DFT results

Formula & Symmetry & System & Theory & Result & lab value \\
\hline
IrSnSe₄ (iridium tin selenide) & C2/m & - & r2SCAN+D3(BJ) & lattice constant a 11.52 Å; lattice constant b 3.713 Å; lattice constant c 6.648 Å; density 7.503 g/cm³; mean distance to the nearest neighbour 2.519 Å; β of the conventional cell 102.6 ° & - \\
1T-platinum diselenide & P3̄m1 & uniaxial strain ε = +1% along [112̄0] & r2SCAN+D3(BJ) & lattice constant a 3.733 Å; lattice constant c 5.178 Å; density 9.326 g/cm³; mean distance to the nearest neighbour 2.512 Å; shortest distance from Pt to its first shell of neighbours 2.512 Å; longest distance from Pt to its first shell of neighbours 2.519 Å & unstrained PtSe2 (CdI2 type, P-3m1): a = 3.732, c = 5.072 Å; unstrained PtSe2 (P-3m1): density = 9.53 g/cm³ \\
Cs₂HgPo₂ & C2/m & - & PBEsol & lattice constant a 16.89 Å; lattice constant b 5.837 Å; lattice constant c 5.288 Å; density 5.719 g/cm³; mean distance to the nearest neighbour 3.204 Å; β of the conventional cell 99.78 ° & - \\
cubic double perovskite strontium aluminum niobate & - & - & r2SCAN & lattice constant a 7.787 Å; density 5.501 g/cm³; mean distance to the nearest neighbour 2.087 Å; shortest distance from Nb to its first shell of neighbours 1.982 Å; longest distance from Nb to its first shell of neighbours 1.982 Å & a = 7.786 Å (experimental cell edge) \\
MgZnSe₂ (magnesium zinc selenide) & R3̄m & - & r2SCAN & lattice constant a 3.819 Å; lattice constant c 18.69 Å; density 5.226 g/cm³; mean distance to the nearest neighbour 2.684 Å & - \\
Ta-Rh-Sn compound TaRhSn & F4̄3m & - & r2SCAN & lattice constant a 6.161 Å; density 11.43 g/cm³; mean distance to the nearest neighbour 2.668 Å & - \\
CuAl2-type Ta₂Ni & - & -1.5% (001) biaxial strain & r2SCAN & lattice constant a 6.096 Å; lattice constant c 4.892 Å; density 15.37 g/cm³; mean distance to the nearest neighbour 2.548 Å; shortest distance from Ni to its first shell of neighbours 2.446 Å; longest distance from Ni to its first shell of neighbours 2.599 Å & unstrained Ta2Ni (I4/mcm): a = 6.197, c = 4.86 Å (diffraction) \\
Rb₂MgCdAs₂ (rubidium magnesium cadmium arsenide) & P4̄m2 & - & r2SCAN & lattice constant a 4.605 Å; lattice constant c 8.226 Å; density 4.354 g/cm³; mean distance to the nearest neighbour 3.025 Å & - \\